Calculated properties

optB88-vdW predicts that hexagonal Rb₂AgAuTe₂ [P-6m2] (remark: without LO-TO splitting) has a highest phonon wavenumber at q = 0 (without LO–TO splitting) of 137 cm^-1.
DFT-PBEsol gives CrB-type YSi [Cmcm] (-1.5% biaxial strain in the (100) plane) (remark: without LO-TO splitting) a highest phonon wavenumber at q = 0 (without LO–TO splitting) of 369 cm^-1.
DFT-PBEsol predicts that monoclinic ZnMoO₄ (uniaxial ε_[001] = +3%, ε⊥ = 0) (remark: without LO-TO splitting) has a highest phonon wavenumber at q = 0 (without LO–TO splitting) of 845 cm^-1. As measured, unstrained ZnMoO4 (P2/c) has a highest zone-centre phonon of 878 cm⁻¹ (powder, FT-Raman).
optB88-vdW gives rhombohedral AuSn₂ [R-3m] (applied [11-20]–[0001] shear of +2.25%) (remark: without LO-TO splitting) a highest phonon wavenumber at q = 0 (without LO–TO splitting) of 98 cm^-1.
PET-OMAD-S (machine-learned potential) predicts that MgTaPt2 [Pmm2] (remark: without LO-TO splitting) has a highest phonon wavenumber at q = 0 (without LO–TO splitting) of 289 cm^-1.
PET-OMAD-S (machine-learned potential) predicts that Cd2PbS2Se [P1] (remark: without LO-TO splitting) has a highest phonon wavenumber at q = 0 (without LO–TO splitting) of 257 cm^-1.
vdW-DF-cx gives tetragonal MgY₂GeN₄ [I-42m] (remark: without LO-TO splitting) a highest phonon wavenumber at q = 0 (without LO–TO splitting) of 631 cm^-1.
hybrid DFT (HSE06) predicts that tetragonal Ag₂BC₂ [I4/mmm] (remark: without LO-TO splitting) has a highest phonon wavenumber at q = 0 (without LO–TO splitting) of 1473 cm^-1.
rVV10 gives SnMo2S5Se [Cm] (-2% biaxial strain in the (001) plane) (remark: without LO-TO splitting) a highest phonon wavenumber at q = 0 (without LO–TO splitting) of 430 cm^-1.
r2SCAN+D3(BJ) gives rhombohedral NbBS [R-3m] (remark: without LO-TO splitting) a highest phonon wavenumber at q = 0 (without LO–TO splitting) of 710 cm^-1.
DFT-PBEsol gives Ba2Sr2Zn4Si3Ge [I4mm] (remark: without LO-TO splitting) a highest phonon wavenumber at q = 0 (without LO–TO splitting) of 260 cm^-1.
DFT-PBEsol predicts that rhombohedral NbCr₂C₂ [R-3m] (remark: without LO-TO splitting) has a highest phonon wavenumber at q = 0 (without LO–TO splitting) of 628 cm^-1.